Simulation summary

In7NP6 (space group R3m)
functional: HSE06
theoretical energy gap: 0.15 eV

Mn2S3 (space group R-3c), -1.5% biaxial strain in the (0001) plane, other dimensions held
functional: HSE06
theoretical energy gap: 0.00 eV

Al3CoY3Si2 (space group P-62m), +3% shear deformation between [0001] and [1-100]
functional: HSE06
theoretical energy gap: 0.00 eV

CoIr2Zr4 (space group R-3m), external pressure of 16 GPa
functional: PBEsol
theoretical energy gap: 0.00 eV

Al3B3N3SbP2 (space group P31m)
functional: r2SCAN
theoretical energy gap: 0.88 eV

Cr2SbTe6 (space group P-31m)
functional: HSE06
theoretical energy gap: 0.00 eV

In3BSb4 (space group P4/mmm)
functional: LDA
theoretical energy gap: 0.00 eV

L12 Co3Ti, +1.5% biaxial strain parallel to (110)
functional: WC
theoretical energy gap: 0.00 eV

Ti3C2As (space group P63/mmc), -2% biaxial strain parallel to (10-10)
functional: HSE06
theoretical energy gap: 0.00 eV

CrLiSe2 (space group R-3m)
functional: HSE06
theoretical energy gap: 1.35 eV

Ga5Hf3 (space group Pmmm)
functional: SCAN
theoretical energy gap: 0.00 eV

B6As5Sb (space group Cm), fixed B6P5Sb cell
functional: r2SCAN
theoretical energy gap: 0.83 eV

W3Cu (space group Immm)
functional: r2SCAN
theoretical energy gap: 0.00 eV

cubic Ba2BiTaO6 (space group Fm-3m), at 10 GPa
functional: N12-SX
theoretical energy gap: 3.68 eV
experiment: Ba2BiTaO6 (R-3): band gap = 3.2 eV (film, 40 nm, optical absorption)

NiAl2Cu3 (space group Pmmm)
functional: HSE06
theoretical energy gap: 0.00 eV

In5AlP4As2 (space group P3m1), +3% biaxial strain in the (11-20) plane
functional: PBEsol
theoretical energy gap: 0.00 eV

Nb5BaO8 (space group P4/m)
functional: HSE06
theoretical energy gap: 0.00 eV

CH3Cl3Sn (space group Pnma)
functional: r2SCAN0
theoretical energy gap: 6.37 eV

NbBiSn2O6 (space group R3), +4.5% [11-20] uniaxial strain, lateral dimensions fixed
functional: AK13
theoretical energy gap: 2.56 eV

GaAl2In3N5Sb (space group Cm)
functional: PBEsol
theoretical energy gap: 0.00 eV

SnAg2Se3 (space group Cmc21), (001) plane strained biaxially by -4.5%, remaining dimensions unchanged
functional: PBE0
theoretical energy gap: 1.47 eV
experiment: unstrained SnAg2Se3 (phase not stated): band gap = 0.81 eV (293 K, photoelectric gap, photoconductivity)

Al3Cu2CoZrScLi (space group Pm)
functional: LDA
theoretical energy gap: 0.00 eV

RhMnTe (space group F-43m)
functional: WC
theoretical energy gap: 0.00 eV

C4Cl6 (space group C2/m), external pressure of 6 GPa
functional: HSE06+D3
theoretical energy gap: 4.86 eV

GaZnCd4N2 (space group P-6m2), fixed Co4ZnGaN2 cell
functional: r2SCAN
theoretical energy gap: 0.00 eV

Cu2BaO2 (space group I41/amd), fixed SrCu2O2 cell
functional: r2SCAN
remark: doubtful: two programs disagree under PBEsol
theoretical energy gap: 1.60 eV

dimanganese nitride (space group P-31m), ++− spin pattern
functional: PBEsol+SOC
theoretical energy gap: 0.00 eV

Mo2VHfN4 (space group P3m1)
functional: r2SCAN
theoretical energy gap: 0.00 eV

CoRuV6 (space group Pm-3)
functional: r2SCAN+rVV10
theoretical energy gap: 0.00 eV

Pd3SeS5 (space group R3), -2% biaxial strain parallel to (0001)
functional: HSE06+D3(BJ)
theoretical energy gap: 0.00 eV

Ge9Sn (space group I-4), +1.6% biaxial strain parallel to (001)
functional: optPBE-vdW
theoretical energy gap: 0.00 eV
experiment: Ge0.9Sn0.1 (alloy, Fd-3m): smallest direct gap = 0.53 eV (film, 59 nm, 82 K, photovoltage spectroscopy)

W2MoSe3STe2 (space group P1), P1 order with 46% unlike pairs
functional: GLLB-SC
theoretical energy gap: 1.40 eV